Computed values

crystal  symmetry  functional  compression modulus [GPa]  measured
TlAgCd₂Te₄  Pmn2₁  r2SCAN+rVV10  41  -
Zn2TeO5  Cmcm  r2SCAN  149  -
NaC₆  P6/mmm  r2SCAN+rVV10  131  -
CoNi4Zn2Si8  I4/mmm  PBEsol  158  -
NaMoIO6  P21212  r2SCAN+rVV10  54  -
Zn₂Pt₂GeO₈  C2/m  r2SCAN  144  -
Na₂CaPd₂  Pnma  r2SCAN  31  -
YPtSe  P4/nmm  r2SCAN+rVV10  106  -
Cs₄Hg₃Zn₃Si₂Se₁₂  C2/c  r2SCAN  27  -
W₉C₄  R32  r2SCAN  352  -
TlPb₂  P3̄m1  PBEsol  43  -
V₂RhIr  Amm2  r2SCAN  253  -
InGeAsS  R3m  r2SCAN  24  -
Rb3Te  Pnma  r2SCAN  6  -
Th3As4  I-43d  r2SCAN+rVV10  104  -
K₃Co₄As₄  I4̄3m  r2SCAN  47  -
CdSnP₁₄  Pnma  r2SCAN  26  -
KGeNbO₅  P1̄  r2SCAN+rVV10  72  -
CuI (copper(I) iodide)  C2/m  r2SCAN+rVV10  18  CuI (F-43m): bulk modulus 36.6 GPa (powder, high-pressure neutron diffraction)
NbMo₂Al  P4₁22  r2SCAN  212  -
CaPb₄Se₅  P4/nmm  r2SCAN+rVV10  54  -
CaAs2O6  C2/c  r2SCAN  46  -
MnZnP₇  P1  r2SCAN  114  -
GdOBr (gadolinium oxybromide)  P4/nmm  r2SCAN+rVV10  40  -